Simulation summary

## B₄N₃P in Pmm2
GFN1-xTB (tight binding) results
remark: without LO-TO splitting
highest phonon wavenumber at q = 0 (without LO–TO splitting): 1515 cm-1

## Si3As4 in I-43d
DFT (PBE) results
remark: without LO-TO splitting
highest phonon wavenumber at q = 0 (without LO–TO splitting): 379 cm-1

## ordered Mg₀.₂₅Zn₀.₇₅O in Pmm2
rigid-ion Morse (force field) results
remark: without LO-TO splitting
highest phonon wavenumber at q = 0 (without LO–TO splitting): 635 cm-1

## ordered Sn₀.₅Si₀.₅O₂ in Cmmm, in the TiSiO₄ lattice
DFT (PBEsol) results
remark: without LO-TO splitting
highest phonon wavenumber at q = 0 (without LO–TO splitting): 934 cm-1

## TaTi3Si4 in Pmmm
PET-OMAD-S (machine-learned potential) results
remark: without LO-TO splitting
highest phonon wavenumber at q = 0 (without LO–TO splitting): 394 cm-1

## NiCuAl2 in P4/mmm
MACE-MPA-0 (machine-learned potential) results
remark: without LO-TO splitting
highest phonon wavenumber at q = 0 (without LO–TO splitting): 328 cm-1

## MoP in P6̄m2, ε_biax = -2% in the (101̄0) plane
PET-OMAD-S (machine-learned potential) results
remark: without LO-TO splitting
highest phonon wavenumber at q = 0 (without LO–TO splitting): 420 cm-1
measured: unstrained MoP (P-6m2): highest zone-centre phonon 409 cm⁻¹ (single crystal, Raman at room temperature)

## NbP in I4₁md
PET-MAD-S 1.6 (machine-learned potential) results
remark: without LO-TO splitting
highest phonon wavenumber at q = 0 (without LO–TO splitting): 360 cm-1
measured: highest zone-centre phonon 389.2 cm⁻¹ (non-centrosymmetric body-centred tetragonal (NbAs type), single crystal, 300 K, polarized micro-Raman)